Calculated properties

Compound	Theory	Atomic volume [Å3/atom]	experiment
zinc blende magnesium telluride	AFQMC	33	MgTe (P63mc): volume = 33.00 Å³/atom (diffraction)